titanium vanadium nitride TiVN2 (P4/mmm), (110) surface plane, film 8.3 angstroms in thickness / PBEsol / average DOS within approximately ±0.2 eV of the Fermi level: 0.669 states/eV per atom
CsAuBr3 perovskite (I4/mmm) / PBE / cell length a: 7.943 angstrom / c: 11.80 angstrom / crystal density: 5.082 g/cm³ / average distance from each atom to its closest neighbor: 2.788 angstrom / min. internuclear distance: 2.449 angstrom; vs observed: a = 7.787 Å (tetragonal distorted perovskite, single crystal, 298 K, single-crystal X-ray diffraction)
BN (I-4m2), neutral B vacancy, under -2% of biaxial strain in the (001) plane, 32-atom cell / LDA (remark: doubtful: the moment doesn't fit the electron count, so bands are partly filled on this k-mesh) / net magnetic moment of the simulation cell (spin only): 2.752 μB / maximum local spin moment: 0.391 μB
D019 Fe3Ge, (0001) surface plane, film 6.2 angstroms in thickness / PBEsol / calculated bandgap energy: 0.0 eV
ordered Sn0.5Ge0.5O2 (Pmn2_1), (010) surface plane, film 9.3 angstroms in thickness / PBE+D3(BJ) / EA: 6.6 eV
rutile-type ZrO2 (P42/mnm) / rigid-ion Morse (force field) / V/N: 13 Å^3/atom; vs observed: ZrO2 (P21/c): volume = 11.72 Å³/atom (diffraction)
TiNbGe4 (F222) / PET-OMAD-S (machine-learned potential) / V/N: 16 Å^3/atom
aluminum gallium arsenide AlGa2As3 (I-4m2), neutral antisite gallium on the aluminum sublattice, 54-atom supercell, referenced to the pure elements / RPBE (remark: doubtful: it includes the strain energy of another functional's geometry) / formation enthalpy: 0.3 eV
indium aluminum arsenide In5AlAs6 (P1), phosphorus replacing arsenic (site 4 of 6), substituted fraction x = 1/12 / HSE03 / calculated widest gap in the density of states around EF: 0.615 eV / calculated ε(lowest unoccupied) − ε(highest occupied): 0.615 eV
Si5C3Ge2 (Cm), Bi substituting for Si (site 5 of 5), 1 in 15 / r2SCAN / average DOS within approximately ±0.4 eV of the Fermi level: 0.129 states/eV per atom
MoMn (Cmmm), (100) surface, 7.8 Å film / PET-OMat-S (machine-learned potential) / surface formation energy: 2.8 J/m^2
ordered PtGe0.5Si0.5, (100)-oriented film, ~8 Å thick ({110} of the parent tetragonal lattice), outermost Ge replaced by Sn / PBE / workfunction: 4.3 eV
thallium aluminum fluoride TlAlF4 (P4/mmm) / r2SCAN / V/N: 14 Å^3/atom; vs observed: volume = 13.87 Å³/atom (diffraction)
ordered In0.8Al0.2As (R3m) / PBE / wavenumber of the lowest-lying optical phonon at the Brillouin zone centre (negative if imaginary): 31.88 cm^-1
Ni / PET-OMat-S (machine-learned potential) / compression modulus: 207 GPa; vs observed: bulk modulus = 177 GPa (polycrystal, 293 K, soft)
ZrSnSSe3 (P3m1), antimony replacing selenium (site 3 of 3), 8.33% Sb doping, +2.4% biaxial strain in the (0001) plane / rev-vdW-DF2 / cell length a: 3.873 angstrom / c: 11.78 angstrom / average distance from the dopant site to its 3 nearest neighbors: 3.002 angstrom / relative change in volume per atom: -1.709 %
ordered Ga1.5Al0.5O3 (R3), germanium replacing gallium (site 1 of 3), substituted fraction x = 1/12 / AM05 (remark: doubtful: it includes the strain energy of another functional's geometry) / ΔE_sub: 2.6 eV
potassium gold silicide K3AuSi4 (Pmmn) / HSE06@PBE / calculated bandgap energy: 1.2 eV
Fe2CoNi intermetallic (P4/mmm), (110) surface plane, film 4.1 angstroms in thickness / PBEsol (remark: doubtful: the cells may differ in a second way, such as a distortion that only some of them made, so their differences needn't come from the stated change) / workfunction: 4.9 eV
V2MnCo intermetallic (P4/mmm) / MACE-MPA-0 (machine-learned potential) / compression modulus: 198 GPa
Cd3In2SiO8 (Cm) / SevenNet-0 (machine-learned potential) / formation energy from the elements: -1.5 eV/atom
indium antimonide InSb / PBE / V/N: 37 Å^3/atom; vs observed: volume = 33.85 Å³/atom (diffraction)
TiGeSb (P4/nmm), (100) surface, 5.5 Å film / PBEsol / workfunction: 4.3 eV
barium magnesium phosphide BaMg2P2 (P-3m1), (11-20) surface plane, film 11.0 angstroms in thickness / PBE / EA: 2.7 eV
magnesium lead oxide MgPbO2 (P4mm), neutral vacant lead site, periodic cell with 32 atoms / HSE06@PBE / calculated widest gap in the density of states around EF: 1.570 eV / calculated ε(lowest unoccupied) − ε(highest occupied): 1.570 eV
LaSnPb2 intermetallic (P4/mmm) / rev-vdW-DF2 / formation energy from the elements: -0.5 eV/atom
Al2B3As5 (Cm), carbon replacing arsenic (site 4 of 5), substituted fraction x = 1/15 / SevenNet-0 (machine-learned potential) / ΔE_sub: 1.6 eV
ordered Hf0.5Zr0.5Mo2 (F-43m), tungsten replacing hafnium, substituted fraction x = 1/4 / PBE / cell length a: 7.564 angstrom / average distance from the dopant site to its 16 nearest neighbors: 3.154 angstrom / relative change in volume per atom: -1.146 %
molybdenum rhenium sulfide MoReS4 (Pm) / LDA / average DOS within approximately ±0.2 eV of the Fermi level: 0.457 states/eV per atom
InGa3Al2N6 (P3m1) / PBEsol / cell length a: 3.203 angstrom / c: 15.82 angstrom
Pt2AgCu3 intermetallic (Amm2), (010) surface plane, film 5.5 angstroms in thickness / EAM (force field) / surface formation energy: 1.8 J/m^2
MgZnO2 (P-6m2), (11-20) surface, 5.2 Å film / LDA (remark: doubtful: it includes the strain energy of another functional's geometry) / surface formation energy: 1.5 J/m^2